First-principles data

HfTiMoN3 [P3m1], -4.5% biaxial strain in the (11-20) plane, other dimensions held; DFT-PBEsol; density of states within about 0.2 eV of the Fermi level: 0.429 states/eV per atom; mean in-plane stress, positive in tension: -40.24 GPa
CaMn2SbBi [P3m1]; DFT-PBE; magnetic moment: 0.00 μB per atom
magnetite (Fe3O4) [Fd-3m]; DFT (r2SCAN) (remark: doubtful: the average over energy may be far from the value at the Fermi level itself, and can even change the other way); spin polarisation near the Fermi level: -79.02 %
MgHg2Zn2S5 [Imm2]; revTPSS; formation energy: -0.61 eV per atom
ordered W0.5Mo0.5O3 [Amm2], +1.5% uniaxial strain parallel to [010]; DFT (LDA); energy relative to the unstrained cell: 1.369 meV/atom; uniaxial stress, positive in tension: 2.140 GPa
GeSi2O6 [C222], +2% biaxial strain in the (100) plane, other dimensions held; DFT-PBEsol; calculated smallest direct gap: 4.342 eV
V3MoO6 [R3], on the lattice of Nb3MoO6; DFT-PBEsol (remark: doubtful); density of states within about 0.2 eV of the Fermi level: 0.351 states/eV per atom; spin polarisation near the Fermi level: 51.33 %; largest spin moment on one atom: 1.319 μB
NiAs-type PtSb [P6_3/mmc]; DFT-PBE; lattice constant a: 4.222 Å; lattice constant c: 5.543 Å; density: 12.30 g/cm³; mean distance to the nearest neighbour: 2.788 Å; vs measured: a = 4.13, c = 5.47 Å (NiAs type)
β-germanium nitride, +0.75% biaxial strain parallel to (0001); HSE06@PBE; calculated band gap: 3.43 eV
LiAg3 intermetallic [P6_3/mmc]; PBE+D3(BJ)-ATM; volume: 16.3 Å³ per atom
GeSiN2O [Cc]; DFT-PBE (remark: doubtful: it includes the strain energy of another functional's geometry); formation energy: -1.00 eV per atom
ordered TaGe0.5Si1.5 [Amm2]; DFT-PBEsol; formation energy: -0.43 eV per atom
lutetium scandium aluminum oxide (Lu2ScAlO6) [P4/mmm]; DFT-PBEsol (remark: without LO-TO splitting); highest zone-center phonon: 888 cm⁻¹
10H-ZnS [P63mc], +3% uniaxial strain along [11-20], other dimensions held; DFT-PBEsol; energy relative to the unstrained cell: 5.916 meV/atom; uniaxial stress, positive in tension: 3.642 GPa
yttrium chromate(V) [I4_1/a], +2% biaxial strain parallel to (001); DFT-PBE; volume: 12.3 Å³ per atom; vs measured: unstrained YCrO4 (I41/amd): volume 13.17 Å³/atom (diffraction)
ilmenite-type manganese metastannate [R-3], +3% biaxial strain parallel to (0001); DFT-PBEsol; largest spin moment on one atom: 4.036 μB; energy relative to the unstrained cell: 19.33 meV/atom; mean in-plane stress, positive in tension: 8.540 GPa